Simulation summary

According to DFT-r2SCAN, BeHfF₆ (beryllium hafnium fluoride) [P1] (remark: without LO-TO splitting) has an ω_max(Γ) of 890 cm^-1. At the DFT-PBEsol level, ordered BaZr₀.₅Ti₀.₅O₃ [Fm3̄m] (remark: without LO-TO splitting) shows an ω_max(Γ) of 778 cm^-1. At the DFT-r2SCAN level, Pb₃TiO₆ (lead titanium oxide) [P4bm] (remark: without LO-TO splitting) shows an ω_max(Γ) of 798 cm^-1. According to r2SCAN+rVV10, tungstic oxide [P4/nmm] (remark: without LO-TO splitting) has an ω_max(Γ) of 1061 cm^-1. At the DFT-PBEsol level, scheelite-type samarium vanadate (remark: without LO-TO splitting) shows an ω_max(Γ) of 837 cm^-1. Experiment gives SmVO4 (I41/amd) a highest zone-centre phonon of 873 cm⁻¹ (powder, Raman scattering). According to DFT-r2SCAN, orthorhombic calcium titanium oxide [Pnma] (remark: without LO-TO splitting) has an ω_max(Γ) of 813 cm^-1. According to r2SCAN+rVV10, WKO₂N [Pmc2₁] (remark: without LO-TO splitting) has an ω_max(Γ) of 1072 cm^-1. At the DFT-r2SCAN level, boric oxide [Fdd2] (remark: without LO-TO splitting) shows an ω_max(Γ) of 1533 cm^-1. At the r2SCAN+rVV10 level, calcium thiocyanate [P2₁/c] (remark: without LO-TO splitting) shows an ω_max(Γ) of 2126 cm^-1. At the r2SCAN+rVV10 level, PdSeS [P2₁2₁2₁] (remark: without LO-TO splitting) shows an ω_max(Γ) of 382 cm^-1. According to DFT-r2SCAN, Tl₂HgBr₄ (thallium mercury bromide) [P4/mmm] (remark: without LO-TO splitting) has an ω_max(Γ) of 197 cm^-1. According to r2SCAN+rVV10, NiSi₃P₄ [I4̄2m] (remark: without LO-TO splitting) has an ω_max(Γ) of 510 cm^-1.